La2Sn2O5Se2 (I4/mmm) was studied in MACE-MPA-0+D3(BJ) (machine-learned potential), where its bulk modulus equals 81 GPa.
Within DFT (PBEsol), B4 Mg1 Mn2 W1 (Pmmm, orthorhombic) (remark: without LO-TO splitting) is found to have a maximum zone-center phonon frequency (no LO-TO splitting) of 864 cm^-1.
Within vdW-DF3-opt2, Al2 S3 Se1 Tl2 (C2/m, monoclinic) is found to have a hole eff. mass (directional harmonic avg.) of 1.129 m₀.
Cu4 Mg1 Ta1 (F-43m, cubic) was studied in PET-OMAD-S (machine-learned potential), where its lowest zone-center optical phonon frequency (negative if imaginary) equals 83.40 cm^-1.
C6H14N2Te10 (P-1, triclinic) was studied in rVV10, where its heat of formation equals 0.3 eV per atom.
Ce1 Fe1 Ge2 (Cmcm, orthorhombic) was studied in r2SCAN meta-GGA, where its mass per unit volume equals 7.798 g cm⁻³, its mean nearest-neighbour distance equals 2.512 Å, its lattice parameter along the a axis equals 4.154 Å, its b-axis lattice constant equals 16.81 Å, its c equals 4.163 Å and its average Ge-site bond length (first coordination sphere) equals 2.423 Å.
In the lab, TeSeO4 (P1) shows a volume of 15.14 Å³/atom (diffraction). TeSeO4 (Pmm2) was studied in MACE-MPA-0+D3(BJ) (machine-learned potential), where its volume per atom equals 16 Å³ per atom.
Cr1 Ga1 (Fd-3m, cubic) was studied in r2SCAN meta-GGA, where its largest local spin magnetic moment μ_spin equals 3.334 μB.
Within AK13, TiP2O6F2 (P-3m1) is found to have a calculated lowest direct bandgap of 2.687 eV.
In2 La1 Ni1 Pt1 (P4/nmm, tetragonal) was studied in PET-OMat-S (machine-learned potential), where its lowest zone-center optical phonon frequency (negative if imaginary) equals -63.17 cm^-1.
Ti3TaTl2C2 (P3m1) was studied in LDA (VWN), where its electronic DOS in a window of about ±0.2 eV centered on the Fermi energy equals 0.387 states/eV per atom.
C5H4N2O3Se2 (P-1, triclinic) (P = 2 GPa) was studied in rev-vdW-DF2, where its calculated lowest direct bandgap equals 2.206 eV.
Within MACE-MPA-0 (machine-learned potential), Al2 Co4 Fe1 Mo1 (R-3m, rhombohedral) is found to have a lowest zone-center optical phonon frequency (negative if imaginary) of 116.1 cm^-1.
In experiments on HgS (P3221), the formation enthalpy is -13.9 kcal/mol (cinnabar, 298 K). Within DFT-LDA, cinnabar (HgS) (P3221) is found to have a heat of formation of -0.2 eV per atom.
As3 Hf1 Sc2 (I4/mmm, tetragonal) was studied in SCAN+rVV10, where its electronic DOS in a window of about ±0.2 eV centered on the Fermi energy equals 0.259 states/eV per atom.
Within WC, Ge1 S2 Sc2 Te2 (Imm2, orthorhombic) (remark: doubtful: it includes the strain energy of another functional's geometry) is found to have a heat of formation of -1.0 eV per atom.